Simulation summary

According to HSE06, Be2GeSiN4 in I-4 has a bulk modulus in HSE06 of 228 GPa, a shear modulus in HSE06 of 171 GPa and a Young's modulus in HSE06 of 410 GPa. According to HSE06, LiHf2ZrRu2Ir3Al2Si in P3m1 has a bulk modulus in HSE06 of 212 GPa, a shear modulus in HSE06 of 117 GPa and a Young's modulus in HSE06 of 296 GPa. At the HSE06 level, layered alpha-lithium metaaluminate shows a bulk modulus in HSE06 of 157 GPa, a shear modulus in HSE06 of 113 GPa and a Young's modulus in HSE06 of 273 GPa. At the HSE06 level, cubic dysprosium(III) oxide shows a bulk modulus in HSE06 of 153 GPa, a shear modulus in HSE06 of 69 GPa and a Young's modulus in HSE06 of 180 GPa. In experiments on Dy2O3 (Ia-3), the bulk modulus is 144 GPa (powder, sonic resonance), the shear modulus is 65 GPa (ceramic, 298 K, extrapolated to zero porosity) and the Young's modulus is 170 GPa (nonporous). At the HSE06 level, AlMgCaPN4 in P3_1, #144 shows a bulk modulus in HSE06 of 161 GPa, a shear modulus in HSE06 of 106 GPa and a Young's modulus in HSE06 of 261 GPa. According to HSE06, Y2Pb2O7 in Fd-3m, #227 has a bulk modulus in HSE06 of 163 GPa, a shear modulus in HSE06 of 81 GPa and a Young's modulus in HSE06 of 208 GPa. At the HSE06 level, YCoGeO5 in Pbam shows a bulk modulus in HSE06 of 204 GPa, a shear modulus in HSE06 of 105 GPa and a Young's modulus in HSE06 of 268 GPa. At the HSE06 level, Sn2InCuCo2Ta2Hf in Imm2, #44 shows a bulk modulus in HSE06 of 155 GPa, a shear modulus in HSE06 of 87 GPa and a Young's modulus in HSE06 of 219 GPa. According to HSE06, Ga5Al3GeO14 in Cm has a bulk modulus in HSE06 of 187 GPa, a shear modulus in HSE06 of 94 GPa and a Young's modulus in HSE06 of 242 GPa. According to HSE06, chalcopyrite-type CuPN2 has a bulk modulus in HSE06 of 214 GPa, a shear modulus in HSE06 of 112 GPa and a Young's modulus in HSE06 of 286 GPa. At the HSE06 level, cubic BAs in F-43m shows a bulk modulus in HSE06 of 146 GPa, a shear modulus in HSE06 of 139 GPa and a Young's modulus in HSE06 of 317 GPa. Measurements on it find a bulk modulus of 148 GPa (cubic), a shear modulus of 128 GPa (zinc blende, single crystal, from measured elastic constants) and a Young's modulus of 388 GPa (cubic, single crystal). At the HSE06 level, GaIn2Os in P4_2/mnm, #136 shows a bulk modulus in HSE06 of 117 GPa, a shear modulus in HSE06 of 69 GPa and a Young's modulus in HSE06 of 174 GPa. At the HSE06 level, TaAl3N4 in P6_3/mmc, #194 shows a bulk modulus in HSE06 of 305 GPa, a shear modulus in HSE06 of 249 GPa and a Young's modulus in HSE06 of 588 GPa. At the HSE06 level, ZrHf2LuN5 in Cmcm, #63 shows a bulk modulus in HSE06 of 222 GPa, a shear modulus in HSE06 of 125 GPa and a Young's modulus in HSE06 of 316 GPa. According to HSE06, OsSi2P4 in Cm, #8 has a bulk modulus in HSE06 of 158 GPa, a shear modulus in HSE06 of 112 GPa and a Young's modulus in HSE06 of 272 GPa. At the HSE06 level, Hf3CO4 in R-3m shows a bulk modulus in HSE06 of 255 GPa, a shear modulus in HSE06 of 126 GPa and a Young's modulus in HSE06 of 326 GPa. According to HSE06, monoclinic tungsten(IV) oxide has a bulk modulus in HSE06 of 283 GPa, a shear modulus in HSE06 of 135 GPa and a Young's modulus in HSE06 of 350 GPa. According to HSE06, Hf3Sr8Ge5O24 in Pm-3m, #221 has a bulk modulus in HSE06 of 187 GPa, a shear modulus in HSE06 of 118 GPa and a Young's modulus in HSE06 of 292 GPa.